Calculated properties

We ran r2SCAN+U on BaMn(PO4)2(201) surface (C2/m, #12) and found that its surface energy is 0.85 J m-2.
We ran r2SCAN+rVV10 on ordered Hg0.2Cd0.8Te (R3m, #160) and found that its V/N is 34.6 Å³ per atom.
When TlMgB5O10(100) surface (P21/c, #14) is calculated with DFT (r2SCAN), the surface energy is 0.99 J m-2.
We ran DFT (r2SCAN) on Ti2MnFe(111) surface (Fm-3m, #225) and found that its WF is 3.68 eV.
We ran the study of doping limits (r2SCAN, against HSE06's band edges) on Cu3Al4PS6 (R3) and found that its EF − EV at the p-type doping limit is 0.50 eV, its depth of the n-type pinning level below the bottom of the conduction band is 1.21 eV and its lower of the two doping limits, each measured into the gap from its band edge is 0.50 eV.
We ran DFT (r2SCAN) on CsPtGa4Sn2 (P4/mmm, #123) and found that its ρ is 6.65 g/cm³, its ΔE vs. competing phases is 52 meV atom⁻¹, its cohesive energy Ec is 3.35 eV/atom and its N(EF) is 0.31 per eV per atom.
When ThScBi(103) surface (I4/mmm, #139) is calculated with r2SCAN+rVV10, the surface energy is 1.24 J m-2.
We ran r2SCAN+rVV10, against HSE06's band edges on a H_i center in Nb2TeSe3I4 (P-1, #2) and found that its donor energy level below the bottom of the conduction band is 0.98 eV, its acceptor ionisation energy (EA − EV) is 0.66 eV and its ionisation energy of the defect's deepest level with respect to the closer band edge is 0.51 eV.
We ran DFT (r2SCAN) on Ti2Nb3Al2Si2(101) surface (Pnma, #62) and found that its r2SCAN-calculated energy of nondissociative adsorption of CH4 is -0.32 eV.
When MoSeS(0001) surface (P3m1, #156) is calculated with r2SCAN+rVV10, the surface energy is 0.20 J m-2.
We ran r2SCAN+rVV10 on Hf2ZrGe3Sb2Te (Pnma, #62) and found that its calculated band gap is 0.00 eV.
We ran DFT (r2SCAN) on the (12-32) surface of Ni2Si3P3 (R-3) (no spin) and found that its surface energy is 1.16 J m-2.
We ran r2SCAN+rVV10 on Sr9Bi2Te6 (P21/c, #14) and found that its net spin moment is 0.00 μB/atom.
When the (10-10) surface of Sc6RuTe2 (P-62m) is calculated with DFT (LDA), the WF is 3.34 eV.
We ran QSGW with the vertex on KB4CN3 (P-6m2) and found that its bandgap Eg (QSGW + vertex) is 3.35 eV and its minimum direct band gap from QSGW with vertex corrections is 3.35 eV.
When the (100) surface of Pd9As8 (Fm-3m) is calculated with r2SCAN+rVV10, the surface energy is 1.09 J m-2.
When Gd(CN2)F (Pnma, #62) is calculated with an estimate of Ce³⁺'s light (r2SCAN+U ΔSCF and a learned potential's force constants, scaled to measurement) (remark: in a strongly distorted host), the estimated Eem (Ce³⁺, 5d→4f) is 3.24 eV.
When CuMn15Se15Br (Cm, #8) is calculated with hybrid DFT (HSE06), the net spin moment is 0.16 μB/atom.
We ran hybrid DFT (HSE06) on Mg3MoO6 (R3, #146) and found that its V/N is 10.4 Å³ per atom.
When Fe5Rh2Pd3 (C2/m) is calculated with DFT (r2SCAN), the ρ is 9.79 g/cm³, the ΔE vs. competing phases is 52 meV atom⁻¹, the cohesive energy Ec is 4.79 eV/atom and the N(EF) is 0.51 per eV per atom.
When HfSnO4 (P21212, #18) is calculated with r2SCAN+rVV10, the net spin moment is 0.00 μB/atom.
We ran hybrid DFT (HSE06) on RhGe (Pnma, #62) and found that its calculated band gap is 0.00 eV. Experiment gives it a band gap of 0 eV (a metal, no gap).
We ran r2SCAN+rVV10 on Mg12Zn3RhTe16 (I-43m) and found that its modulus of elasticity in shear is 15 GPa and its E-modulus is 39 GPa.
When Cu2ThTi2O7(100) surface (Cmcm, #63) is calculated with DFT (r2SCAN), the surface energy is 0.30 J m-2.